Calculated properties

According to GGA-PBEsol, ZnN4H8Br2 (C2/m) (+1% (001) biaxial strain) has a volume of 10.1 Å³ per atom.
According to PET-MAD-S 1.6 (machine-learned potential), ordered InTe0.6S0.4 (I4/mmm) (-4.5% uniaxial strain parallel to [100]) has a volume of 26.8 Å³ per atom.
According to GGA-PBE, Ni2Cu3 intermetallic (C2/m) (-2.4% (001) biaxial strain) has a volume of 11.2 Å³ per atom.
At the rVV10 level, Sn2BiTaO6 (Pmm2) shows a volume of 17.0 Å³ per atom.
In the lab, MgCu2 (Fd-3m) shows a volume of 14.42 Å³/atom (diffraction). According to GGA-PBE, MgCu2 intermetallic (I4/mmm) has a volume of 14.4 Å³ per atom.
At the SevenNet-l3i5 (machine-learned potential) level, ordered Mg0.75Zn0.25F2 (Cmmm) shows a volume of 11.5 Å³ per atom.
At the MACE-MPA-0 (machine-learned potential) level, the titanium cobalt germanide Ti4Co7Ge6 (Im-3m) shows a volume of 13.2 Å³ per atom.
According to MACE-MPA-0 (machine-learned potential), Cs2K3LiO2Te (P-4m2) has a volume of 33.7 Å³ per atom.
According to PBE+D3(BJ), B6N5Sb (Amm2) has a volume of 10.4 Å³ per atom.
At the GGA-PBE level, HfS2 (hafnium disulfide) (P4_2/nmc) shows a volume of 20.4 Å³ per atom.
According to r²SCAN, WMoN2 (P3m1) (+2.25% uniaxial strain along [0001]) has a volume of 11.8 Å³ per atom.
At the optB88-vdW level, ordered Ga0.2Sc0.8N (I4/m) shows a volume of 11.2 Å³ per atom.
According to EAM (force field), CoAg2Cu intermetallic (R3m) (-2% uniaxial strain parallel to [0001]) has a volume of 14.5 Å³ per atom.
According to GGA-PBEsol, ordered Cd0.75Zn0.25S (P-43m) has a volume of 23.2 Å³ per atom.
At the MACE-MPA-0 (machine-learned potential) level, the hafnium niobium titanium carbide Hf2NbTi3C6 (C2/m) shows a volume of 11.2 Å³ per atom.
At the GGA-PBE level, Sn3SiO8 (R-3) (+3% biaxial strain in the (10-10) plane) shows a volume of 10.8 Å³ per atom.